Calculations on Mg3OsI8 (P6_3mc) with HSE06+D3 yield a calculated band gap of 2.9 eV.

With hybrid DFT (HSE06), we obtain for Hf2ZrSe6 (P-3m1) a calculated band gap of 1.1 eV.

Calculations on CuAlBPN4 (I-4) with DD-r2SCANH with spin-orbit coupling yield a calculated band gap of 4.0 eV.

Calculations on Zn2Ti5O12 (P6_3mc) with hybrid DFT (HSE06) yield a calculated band gap of 2.8 eV.

With hybrid DFT (HSE06), we obtain for Y3ReO7 (C222_1) a calculated band gap of 1.8 eV.

Calculations on ilmenite-type CaPbO3 with DFT (r2SCAN) yield a calculated band gap of 2.0 eV.

Calculations on Tb6ScMg22 (Fm-3m) with DFT (r2SCAN) (remark: 4f levels left out) yield a calculated band gap of 0.0 eV.

Experimentally, BeO (wurtzite, P63mc) has a band gap of 10.6 eV. With hybrid DFT (HSE06), we obtain for zinc blende BeO a calculated band gap of 8.7 eV.

With GW (G0W0 from r2SCAN), we obtain for Li4BeO3 (P-1) a calculated band gap of 8.3 eV.

Calculations on BiCu2SbS4 (P2_1/c) with r2SCAN+rVV10 yield a calculated band gap of 0.8 eV.

With hybrid DFT (HSE06), we obtain for ThMg2P2 (P-3m1) a calculated band gap of 0.0 eV.

Calculations on Ba4SbTe2Br (I4/mmm) with hybrid DFT (HSE06) yield a calculated band gap of 1.1 eV.

With r2SCANh, we obtain for Bi3Ge5PoO15(BO3) (P1) a calculated band gap of 4.5 eV.

With hybrid DFT (HSE06), we obtain for Sb15IF48 (Cm) a calculated band gap of 4.0 eV.

With hybrid DFT (HSE06), we obtain for CdZnTe2 (P-4m2) a calculated band gap of 1.8 eV.

With BEEF-vdW, we obtain for Hf4ReOs3 (Im-3m) a calculated band gap of 0.0 eV.